First-principles data

| Crystal | Space group | Case | experiment | Method | Remark | Result |
|---|---|---|---|---|---|---|
| WFeCo2P2 | Pmc21, no. 26 | under biaxial strain of -1.5% in the (001) plane | - | DFT-PBE | - | a-axis length 3.544 Å; unit cell dimension b 6.563 Å; unit-cell edge length c 5.925 Å; mass density 10.11 g/cm3; mean nearest-neighbor separation 2.230 Å; shortest center-to-vertex distance in the Co coordination polyhedron 2.128 Å |
| PbZn5Se6 | P3m1, no. 156 | - | - | DFT-PBE | - | mean atomic volume 25.8 Å3/atom |
| ordered ZnSe0.5Te0.5 | P-4m2, no. 115 | +1% (100) biaxial strain, out-of-plane dimension fixed | unstrained ZnSe0.5Te0.5 (alloy, F-43m): band gap 2.12 eV | PBE0 | - | calculated minimum direct band gap 2.541 eV |
| Ag5NiSn2 | Pmm2, no. 25 | pressure: 12 GPa | - | DFT (LDA) | - | D(E) averaged from about 0.2 eV below to about 0.2 eV above E_F 0.315 states/eV per atom |
| HfMoO5 | Cm | Cm order with 71% unlike pairs | - | DFT-PBEsol | doubtful | direction-averaged hole mass m_h (harmonic mean) 2.619 m0 |
| WIrCoAl | P4mm, no. 99 | - | - | DFT-PBE | - | D(E) averaged from about 0.2 eV below to about 0.2 eV above E_F 0.425 states/eV per atom; average electron speed at the Fermi level 4.421 10⁵ m/s |
| TiNbO4 | I41/a, no. 88 | - | - | DFT-r2SCAN | - | calculated E_g 0.00 eV |
| Cs2Mn2Pb2O7 | P-3m1, no. 164 | - | - | DFT-r2SCAN | - | total magnetic moment per atom 0.46 μB per atom |
| scheelite ZrGeO4 | - | - | - | WC | - | calculated minimum direct band gap 3.705 eV |
| SbBP2 | P3m1 | - | - | vdW-DF-C09 | - | lowest Γ-point phonon frequency excluding acoustic modes (imaginary reported as negative) 72.59 cm⁻¹ |
| In2ZrN2S2 | P-6m2, no. 187 | pressure: 2 GPa | - | SevenNet-l3i5 (machine-learned potential) | - | mean atomic volume 17.7 Å3/atom |
| Ta3Mo3C4Si2 | P-3m1, no. 164 | - | - | DFT-PBE | - | calculated E_g 0.00 eV |
| ordered Mg0.4Zn0.6O | R3m, no. 160 | pressure: 8 GPa | - | DFT-PBE | - | mean atomic volume 11.6 Å3/atom |
| ordered Cd0.25Hg0.75S0.75Te0.25 | P3m1, no. 156 | - | - | DFT-PBEsol | without LO-TO splitting | ω_max(Γ) 274 cm⁻¹ |
| ordered Al0.5In0.5 | P4/mmm, no. 123 | - | - | DFT-r2SCAN | - | D(E) averaged from about 0.2 eV below to about 0.2 eV above E_F 0.408 states/eV per atom; average electron speed at the Fermi level 14.68 10⁵ m/s |
| PtCo3Ge2Si2 | Amm2, no. 38 | - | - | MACE-MPA-0 (machine-learned potential) | - | mean atomic volume 12.8 Å3/atom |
| InN | F-43m | - | InN (P63mc): volume 15.39 Å³/atom (diffraction) | DFT-PBEsol | - | mean atomic volume 15.5 Å3/atom |
| NbP | I41md, no. 109 | under biaxial strain of +0.8% in the (001) plane | - | DFT-PBE | - | lowest Γ-point phonon frequency excluding acoustic modes (imaginary reported as negative) 177.7 cm⁻¹ |
| CoF2 | P42/mnm | -3% biaxial strain in the (001) plane | - | PBE+U | - | total magnetic moment per atom 0.00 μB per atom |
| cubic LaAlO3 | Pm-3m, no. 221 | - | - | WC | - | electron effective mass m* 0.56 m0 |
| TiVO3 | R-3, no. 148 | - | - | DFT-PBE | not the ground state | total magnetic moment per atom 0.26 μB per atom |
| Pt2GaSb | Pmn21 | - | - | SevenNet-0 (machine-learned potential) | - | mean atomic volume 18.4 Å3/atom |
| Al | Fm-3m, no. 225 | - | volume 16.41 Å³/atom (diffraction) | DFT-PBE | - | mean atomic volume 16.4 Å3/atom |
| Pb3ZrTi2O9 | P4mm, no. 99 | - | - | DFT (LDA) | doubtful: it includes the strain energy of another functional's geometry | E_form -2.66 eV per atom |